We ran DFT-LDA on wurtzite InSb in P63mc (-0.75% uniaxial strain along [1-100]) and found that its volume is 33.7 Å³ per atom. Experimentally, unstrained InSb (F-43m) has a volume of 33.98 Å³/atom (diffraction).

We ran DFT (PBE) on w-boron nitride (-1.2% uniaxial strain parallel to [1-100]) and found that its volume is 5.9 Å³ per atom. In experiments on unstrained BN (F-43m), the volume is 5.91 Å³/atom (diffraction).